Experiment gives Se (P3121) a volume of 26.10 Å³/atom (diffraction). At the MACE-MPA-0 (machine-learned potential) level, trigonal Se (P3₁21, trigonal) shows a volume of 32.2 Å³ per atom.

At the DFT-PBEsol level, KLaTi2O6 (Amm2) (+2% uniaxial strain along [100], other dimensions held) (remark: doubtful) shows a hole mass (harmonic mean over directions) of 1.181 m_e.

According to DFT-PBEsol, Sn7S2Se5 (C2/m) has a volume of 25.4 Å³ per atom.

According to optB88-vdW, TaNb2P3 (Amm2) has a density of states within about 0.2 eV of the Fermi level of 0.249 states/eV per atom.

At the WC level, Ag₂Cd (I4/mmm, tetragonal) ((001) plane strained biaxially by +1.5%) shows a density of states within about 0.2 eV of the Fermi level of 0.286 states/eV per atom.

According to DFT-PBEsol, cubic ReO3 (Pm-3m) (-1% uniaxial strain along [001]) has a lowest optical phonon at the zone centre (negative if imaginary) of 361.0 cm⁻¹.

In the lab, RhMg (Pm-3m) shows a volume of 14.88 Å³/atom (diffraction). At the RPBE level, CsCl-type RhMg (Pm3̄m, cubic) shows a volume of 15.7 Å³ per atom.

At the PET-OMat-S (machine-learned potential) level, Ti₅NbC₃N₃ (Cm, monoclinic) (-1.6% [100] uniaxial strain) shows an energy relative to the unstrained cell of 3.096 meV/atom and a uniaxial stress, positive in tension of -6.099 GPa.

According to DFT-PBE, GeScGaTe₄ (I4̄m2, tetragonal) has a formation energy of -0.42 eV per atom.

According to DFT-PBE, YLuSi₂O₇ (C2, monoclinic) has a lattice constant a of 6.844 Å, a lattice constant b of 8.955 Å, a lattice constant c of 4.767 Å, a density of 5.022 g/cm³, a mean distance to the nearest neighbour of 1.750 Å and a β of the conventional cell of 102.1 °.

According to DFT-PBEsol, Tl₃B₂Ta₂NbO₁₂ (Amm2, orthorhombic) has a volume of 13.4 Å³ per atom.

According to SevenNet-l3i5 (machine-learned potential), Pd₂Ni₂GeSi (P6̄, hexagonal) (+5.4% shear, axes [0001] and [11̄00]) has an energy relative to the unstrained cell of 6.635 meV/atom and a shear stress of 2.971 GPa.

At the PET-OMat-S (machine-learned potential) level, Zn₃O₄ (Fd3̄m, cubic) (remark: without LO-TO splitting) shows a highest zone-center phonon of 559 cm⁻¹.

At the GLLB-SC level, a sheet of InSbSe2Te shows a hole mass (harmonic mean over directions) of 0.378 m_e.

At the DFT-r2SCAN level, Ga₂AlSbAs₂ (P3m1, trigonal) (remark: doubtful: the gap is so narrow that the bands may be crossed or inverted) shows a calculated band gap of 0.08 eV.

At the PBE0@PBE level, Zr₃GeO₈ (Immm, orthorhombic) (+2% [010] uniaxial strain) shows a calculated band gap of 4.58 eV.

According to GFN1-xTB (tight binding), NbMoS₄ (Cm, monoclinic) (remark: doubtful: it relaxed to a cell whose proportions differ from the given one's by over 8%) has a volume of 16.5 Å³ per atom.

At the DFT-PBE level, MoCoSi (P6̄2m, hexagonal) (+1.5% [112̄0] uniaxial strain) shows a mean transverse strain of -0.465 %.

According to DFT-PBEsol, NbCoSn (F4̄3m, cubic) has a lowest optical phonon at the zone centre (negative if imaginary) of 212.9 cm⁻¹ and a birefringence (extraordinary less ordinary index) of 0.000.

According to DFT-PBE, B₄SbAs₂P (P4̄2m, tetragonal) (remark: doubtful) has an electron effective mass of 0.31 electron masses.

As measured, PbO2 (β, P42/mnm) has an optical gap of 1.7 eV. According to DFT-HSE06, α-PbO₂ has a calculated band gap of 0.16 eV.

According to DFT (LDA), ZrTiO₄ (Cmmm, orthorhombic) ((100) plane strained biaxially by +0.8%) has a volume of 11.4 Å³ per atom.

At the MEAM (force field) level, CsCl-type CoFe (uniaxial ε_[110] = -3%, ε_⊥ = 0) (remark: without LO-TO splitting) shows a highest zone-center phonon of 323 cm⁻¹.

At the PBE+D3(BJ) level, Bi₄O₃Se₃ (C2, monoclinic) (remark: without LO-TO splitting) shows a highest zone-center phonon of 405 cm⁻¹.